## Heusler LuCu2In [Fm-3m]
vdW-DF-C09 results
theoretical E_gap: 0.0 eV

## β-cristobalite SiO2 [I-42d]
HSE06@PBE results
theoretical E_gap: 7.5 eV
measured: SiO2 (quartz, P3121): band gap = 9.0 eV (approximate)

## CCoTS (Cu₂CoSnS₄) [Fmm2], uniaxial [010] strain of +3%
DFT (LDA) results
theoretical E_gap: 0.0 eV

## magnesium tin nitride (MgSnN₂) [R3m]
DFT-HSE06 results
theoretical E_gap: 0.7 eV
measured: MgSnN2 (alloy, Fm-3m): band gap = 2.3 eV

## willemite-II Si3N4 [I-43d]
PBE+D3(BJ) results
theoretical E_gap: 4.0 eV
measured: Si3N4 (amorphous): band gap = 5.0 eV (298 K)

## half-Heusler yttrium platinum bismuthide, uniaxial [111] strain of +2%
HSEsol results
theoretical E_gap: 0.0 eV

## TiNbCo₄Al₂ [Pmm2], +2% strain along the [001] axis, no transverse cell relaxation
DFT-PBEsol results
theoretical E_gap: 0.0 eV

## HfPtS₄ [P2/m], -1% equibiaxial strain in (100)
optB86b-vdW results
theoretical E_gap: 0.6 eV